Simulation summary

* PbCdSSe in R3m, on the lattice of MgPbSSe: DFT (PBE) calculated minimum direct band gap 1.028 eV
* MoWO5 in Amm2, +3.6% biaxial strain in the (001) plane: DFT (PBE) density of electronic states g(E) within roughly 0.2 eV on either side of the Fermi level 0.485 states/eV per atom
* full-Heusler TiRh2Mn: WC density of electronic states g(E) within roughly 0.2 eV on either side of the Fermi level 0.316 states/eV per atom, avg. Fermi velocity v_F 3.784 10⁵ m/s, electron spin polarization in an energy window around E_F -17.50 %, maximum spin magnetic moment on a single atom 3.675 μB
* InTlSSe in R3m: DFT (PBEsol) density ρ 7.207 g/cc, average nearest-neighbor distance 2.807 Å, lattice parameter a 3.929 Å, c-axis lattice parameter 22.25 Å, average distance from the In site to its 6 nearest neighbors 2.709 Å
* PbSiC2 in P3m1: HSE06@PBE calculated band gap E_g 1.37 eV
* CdNiPt2 in C2/m, +0.5% biaxial strain in the (010) plane: DFT-LDA distance from Pt to its farthest first-shell neighbor 2.819 Å, ε_⊥ (normal to the (010) plane) -0.505 %
* Zn3Mg4O7 in R-3m: optB88-vdW calculated band gap E_g 2.15 eV
* AuNiPdSn in P3m1, -1.2% biaxial strain in the (11-20) plane: DFT (PBE) volume 18.7 Å³/atom
* MgZnSe2 in R3m: MACE-MPA-0+D3(BJ) (machine-learned potential) ΔE_f -0.96 eV atom⁻¹
* Bi2Pb2Ca in P-3m1: PET-OMAD-S (machine-learned potential) ΔE_f -0.24 eV atom⁻¹
* ordered Ga0.75Al0.25Sb in P-4m2: DFT (PBE) ΔE_f -0.16 eV atom⁻¹
* BaCaRu2O6 in Imm2, on the lattice of BaSrRu2O6: PW91 total magnetic moment per atom 0.37 μ_B/atom
* ordered Si3.5Ge1.5C2 in R3m: DFT-LDA volume 13.6 Å³/atom
* Ga3Ti2Hf3 in P6_3/mcm, +1.6% biaxial strain in the (0001) plane: DFT (PBEsol) total magnetic moment per atom 0.01 μ_B/atom
* Na2HCl in R-3m, -1.6% biaxial strain in the (0001) plane: MACE-MPA-0 (machine-learned potential) volume 18.1 Å³/atom
* Sn2S3Se in P3m1: PBE+D3(BJ) lattice parameter a 3.709 Å, c-axis lattice parameter 11.76 Å, density ρ 4.891 g/cc, average nearest-neighbor distance 2.612 Å, smallest first-neighbour distance of tin 2.592 Å, distance from Sn to its farthest first-shell neighbor 2.688 Å
* AlMnVC in P-3m1, P3m1 order with 0% unlike pairs: MACE-MPA-0 (machine-learned potential) energy relative to the P-6m2 ordering -51.06 meV per atom
* InTe, two-dimensional structure: HSE06@PBE calculated band gap E_g 2.29 eV
* RuOCl2, two-dimensional structure, +1% biaxial strain in its plane: DFT (PBEsol) work function 5.82 eV
* ordered Ta0.5Nb0.5O2 in Cmmm, at 8 GPa: DFT-LDA density of electronic states g(E) within roughly 0.2 eV on either side of the Fermi level 0.460 states/eV per atom
* ordered WSe1.25Te0.75 in P3m1, -1.2% biaxial strain in the (0001) plane: PET-OMAD-S+D3(BJ) (machine-learned potential) total energy per atom referenced to zero strain 4.289 meV per atom, mean in-plane stress σ_∥ (positive = tensile) -2.794 GPa
* NbZrHfSe6, two-dimensional structure, +1.5% biaxial strain in its plane: PET-OMAD-S (machine-learned potential) total energy per atom referenced to zero strain 3.726 meV per atom, mean normal membrane stress (tension positive) 1.032 N/m
* cubic CsGeBr3 in Pm-3m: LAK calculated minimum direct band gap 0.985 eV
* NiPtZr2Ge2 in P-4m2: DFT (PBEsol) directionally averaged hole effective mass (harmonic mean) 0.489 mₑ
* ZnGeN2 in P3m1, +1.6% uniaxial strain along [11-20]: DFT (PBE) volume 12.0 Å³/atom [experimental value: unstrained ZnGeN2 (Pna21): volume 11.40 Å³/atom (diffraction)]
* CsCl-type FeTi, at 4 GPa: DFT (PBE) avg. Fermi velocity v_F 4.346 10⁵ m/s, direction-averaged Drude plasma frequency 3.737 eV, directionally averaged resistivity–mean free path product 19.84 10⁻¹⁶ Ω m²
* PdCd3 in Pm-3m, on the lattice of ZrCd3: PET-MAD-S 1.6 (machine-learned potential) VRH shear modulus G 11.88 GPa, VRH Young's modulus 32.95 GPa, C11 64.42 GPa, C12 40.78 GPa, C44 11.91 GPa, ν (Hill average) 0.387
* MnMgSe2 in I4_1/amd: DFT (PBE) electron band mass 0.27 mₑ
* PtCs2C2 in P-3m1, +3% uniaxial strain along [0001]: DFT (PBE) (remark: doubtful) electron band mass 0.43 mₑ
* SnGeSb4Se8, sheet: DFT-LDA E_vac − E_CBM 4.84 eV
* PbAg2AsI in P3m1, +1.5% biaxial strain in the (0001) plane: DFT (PBEsol) lowest optical phonon frequency at Γ (imaginary shown as negative) 21.72 cm^-1
* Zn2CdTe3 in C222: PET-OMat-S (machine-learned potential) VRH shear modulus G 21.52 GPa, VRH Young's modulus 55.39 GPa, ν (Hill average) 0.287, longitudinal sound velocity v_l (polycrystalline) 3.438 km s⁻¹, polycrystalline transverse sound velocity 1.878 km s⁻¹, Debye characteristic temperature from elastic data 204.4 K